First-principles data

When FeAg$_2$SiS$_4$ in Pc, #7 (moments aligned ↑↑↓↓) is calculated with r²SCAN, the largest atomic spin magnetic moment is 3.308 Bohr magnetons and the energy referenced to the calculation started from parallel spins is -7.934 meV per Fe atom.

We ran GGA-PBEsol on Al$_4$NiPtRu$_2$ in P4mm, #99 and found that its C$_{33}$ is 350.4 GPa, its C$_{44}$ is 107.2 GPa, its Hill-averaged Poisson ratio is 0.290, its speed of sound (longitudinal, polycrystalline) is 6.097 km/s, its aggregate shear-wave velocity V$_S$ is 3.318 km/s and its Θ$_D$ (elastic) is 467.4 K.

When Nb$_2$MnSe$_6$ in C2/m, #12 is calculated with r2SCAN+rVV10 (remark: not the ground state), the magnetization M is 0.33 μB per atom.

We ran GGA-PBEsol on Co$_2$Fe$_4$Ti$_7$ in C2/m, #12 (pressure: 6 GPa) and found that its density of states within about 0.4 eV of the Fermi energy is 1.206 states/eV per atom, its spin polarization P close to the Fermi level is -10.53 % and its largest atomic spin magnetic moment is 0.827 Bohr magnetons.

When BaFePtP2 in F222 (-4.5% uniaxial strain along [110]) is calculated with GGA-PBEsol, the magnetization M is 0.00 μB per atom.

When Co$_3$Ru$_2$Si$_{10}$ in R$\bar{3}$m, #166 is calculated with MACE-MPA-0 (machine-learned potential), the bulk modulus B$_0$ is 173 GPa.

We ran optPBE-vdW on ZrMo$_3$S$_7$Te in Pm, #6 and found that its formation enthalpy is -0.98 eV per atom.

We ran SevenNet-l3i5 (machine-learned potential) on Ag5SbO4S in P4/nmm and found that its wavenumber of the lowest-lying optical phonon at the Brillouin zone centre (negative if imaginary) is 31.53 cm-1.

We ran GW (G0W0 from PBE) on HgKF$_3$ in Pm$\bar{3}$m, #221 and found that its calculated band gap E$_g$ is 2.49 eV.

We ran rVV10 on C$_6$H$_3$F$_3$ in C2/c, #15 (remark: doubtful) and found that its hole effective mass m$_h$* harmonically averaged over directions is 4.935 m₀.

We ran r²SCAN on SnCd$_4$SiO$_8$ in P2/m, #10 and found that its electron effective mass m* is 0.20 m₀.

We ran rev-vdW-DF2 on PtSCl2 in P-1 (-2.4% biaxial strain in the (100) plane) and found that its calculated lowest direct band-gap energy E$_{dir}$ is 1.732 eV.

We ran r2SCAN+D3(BJ) on GaSb$_2$Se in R3m, #160 (shear strain of +3.6% between the [0001] and [11$\bar{2}$0] directions) and found that its mean nearest-neighbour distance is 2.697 Å, its shortest Ga–X distance (X in the first shell) is 2.556 Å and its longest Ga–neighbour distance in the first coordination sphere is 2.561 Å.

We ran HSE on ZnLi$_2$GeS$_4$ in Ama2, #40 (remark: doubtful: it includes the strain energy of another functional's geometry) and found that its energy relative to the I$\bar{4}$ ordering is 15.62 meV atom⁻¹.

When Al$_2$NaLiSe$_4$ in I$\bar{4}$2m, #121 is calculated with GGA-PBEsol, the average volume per atom is 24.6 Å³ per atom.

We ran PET-OMat-S (machine-learned potential) on Mg12Zn2In3Ga in P-6 and found that its average volume per atom is 21.4 Å³ per atom.

When AlBa$_2$GeP in P2$_1$/m, #11 is calculated with SG4, the wavenumber of the lowest-lying optical phonon at the Brillouin zone centre (negative if imaginary) is 46.39 cm-1.

When Cd$_4$Al$_2$Sr$_3$ in C2/m, #12 (cell parameters taken from Sr$_3$Al$_2$Sn$_4$) is calculated with HISS, the calculated band gap E$_g$ is 0.00 eV.

When Y$_5$LaSb$_6$ in C2/m, #12 is calculated with PET-OMat-S (machine-learned potential) (remark: without LO-TO splitting), the highest Γ-point phonon frequency is 168 cm-1.

When 4Hb-TaS2 in P63/mmc (+1% biaxial strain in the (0001) plane) is calculated with LDA+SOC, the density of states within about 0.4 eV of the Fermi energy is 0.550 states/eV per atom.

When dinickel germanide in P$\bar{6}$2m, #189 is calculated with r²SCAN, the density of states within about 0.2 eV of the Fermi energy is 0.344 states/eV per atom.

When W2Mo5 in I4/mmm is calculated with HSE, the average volume per atom is 15.5 Å³ per atom.

We ran LDA on Ga$_2$Ti$_3$ in P4/mbm, #127 and found that its wavenumber of the lowest-lying optical phonon at the Brillouin zone centre (negative if imaginary) is 118.3 cm-1.

When C$_3$H$_5$N$_9$ in P$\bar{1}$, #2 (pressure: 1.5 GPa) is calculated with rVV10, the average volume per atom is 9.0 Å³ per atom. In experiments on C3H5N9 (P-1) at ambient pressure, the volume is 9.92 Å³/atom (150 K, diffraction).

When ordered GeTe$_{0.5}$S$_{1.5}$ in C2, #5 is calculated with GGA-PBEsol (remark: doubtful), the hole effective mass m$_h$* harmonically averaged over directions is 0.879 m₀.

We ran HSE06+D3 on carbon disulfide in Pa$\bar{3}$, #205 (biaxial ε$_∥$ = +0.8%, (001) plane) and found that its calculated band gap E$_g$ is 4.42 eV.

We ran MACE-MPA-0 (machine-learned potential) on AlNiCoTi in P4$_2$22, #93 and found that its formation enthalpy is -0.51 eV per atom.

When Pt3PdSe8 in R-3m is calculated with r2SCAN+D3(BJ), the length of lattice vector a is 7.379 Å, the lattice parameter c is 17.06 Å, the mass per unit volume is 8.195 g/cm^3 and the mean nearest-neighbour distance is 2.506 Å.

We ran GGA-PBEsol on MgBeSnPbAs4 in P1 and found that its calculated band gap E$_g$ is 0.00 eV.

We ran HSEsol on Fe$_2$TeSe$_6$ in P4$_2$/mnm, #136 and found that its largest atomic spin magnetic moment is 3.157 Bohr magnetons.

We ran MACE-MPA-0 (machine-learned potential) on RuMnV$_4$ in P4/mmm, #123 and found that its C$_{44}$ is 101.4 GPa, its Hill-averaged Poisson ratio is 0.313, its speed of sound (longitudinal, polycrystalline) is 7.197 km/s, its aggregate shear-wave velocity V$_S$ is 3.754 km/s and its Θ$_D$ (elastic) is 531.3 K.

We ran GFN1-xTB (tight binding) on InB$_3$N$_4$ in Amm2, #38 (remark: doubtful: it relaxed to a cell whose proportions differ from the given one's by over 8%) and found that its average volume per atom is 11.9 Å³ per atom.